Calculated properties

A (110) slab of GaP (about 8 Å thick) was studied in PBEsol, where its EA equals 4.2 eV. Within r2SCAN, the point defect Bi_Si in stishovite (SiO2) (1 in 8) is found to have a calculated largest energy gap near the Fermi level of 2.617 eV and a calculated occupied-unoccupied gap of 0.000 eV. In the lab, undoped SiO2 (P42/mnm) shows an optical gap of 8.75 eV (single crystal, 290 K, optical absorption threshold). Within r2SCAN+D3(BJ), a nanosheet of In2Te5 (space group Cmc21, no. 36) (2 layers) is found to have a calculated energy gap of 1.2 eV. The point defect S_N in a sheet of TiNI (1 in 8) was studied in PBEsol, where its cell parameter a equals 3.515 Å, its lattice parameter b equals 4.076 Å, its geometric thickness (center to center of the outermost atoms) equals 5.717 Å, its doped-site bond distance d_avg, averaged over the 4 nearest neighbours equals 2.370 Å and its relative variation of the area per atom equals 4.239 %. Within WC, a nanosheet of TaSe2 (space group P63/mmc, no. 194) (2 layers) is found to have an electronic density of states at the Fermi level N(EF) of 0.917 states/eV per atom. CoNbTe2 (space group P21/c, no. 14) was studied in PBE, where its electronic DOS in a window of about ±0.4 eV centered on the Fermi energy equals 0.819 states/eV per atom. A neutral Sn-on-Ti antisite in Ba2TiSnO6 (space group Fm-3m) (40-atom cell, from the pure elements) was studied in r2SCAN+D3(BJ)-ATM, where its ΔEf equals 4.8 eV. The neutral point defect V_Zn in Zn2MgCdSe4 (space group P-42m, no. 111) (32-atom cell) was studied in PBE, where its average nearest-neighbor outward relaxation at the defect site equals -0.051 Å and its max. displacement of host atoms equals 0.113 Å. Within AM05, the point defect Na_Sr in SrB6 (space group Pm-3m, no. 221) (1 in 8) (remark: doubtful: it includes the strain energy of another functional's geometry) is found to have a substitution energy E_sub of 2.8 eV. Within PW91, the (11-20) surface of CdHgTe2 (space group P3m1) (9.4 Å film) is found to have an EA of 4.0 eV. A nanosheet of GaTe (space group R3m, no. 160) (3 layers) was studied in HSE06@PBE (remark: doubtful), where its E_vac − E_VBM equals 5.0 eV. Experimentally, GaTe (C2/m) has an ionisation energy of 4.95 eV. Within PBEsol, Ni2Fe3 (space group C2/m, no. 12) is found to have a cell parameter a of 11.48 Å, a lattice parameter b of 3.973 Å, a c-axis length of 2.420 Å, a crystal density of 8.686 g cm⁻³, an average nearest-neighbor distance of 2.399 Å and an interaxial angle β in the conventional cell of 99.39 °. Within SevenNet-l3i5 (machine-learned potential), the point defect C_N (site 2 of 6) in Al5GaN6 (space group Cm, no. 8) (1 in 18) is found to have a substitution energy E_sub of 4.4 eV. Within LDA, Al2Ga2SbAs3 (space group Cm, no. 8) (remark: doubtful: the gap is so narrow that the bands may be inverted) is found to have a reciprocal of the direction-averaged inverse hole effective mass of 0.084 m0. Within PET-OMat-S (machine-learned potential), In4NPAs2 (space group Cm, no. 8) is found to have a VRH shear modulus G of 29.04 GPa, a polycrystalline Young's modulus (Hill) of 75.02 GPa, a Poisson's ratio νH in the Hill approximation of 0.292, a Vickers hardness predicted by an empirical model of 4.385 GPa, a vL (polycrystal) of 4.255 km s⁻¹ and a transverse elastic wave velocity in the polycrystal of 2.307 km s⁻¹. Within WC, NiTiSi2 (space group P4/mmm, no. 123) is found to have a formation energy per atom of -0.6 eV/atom.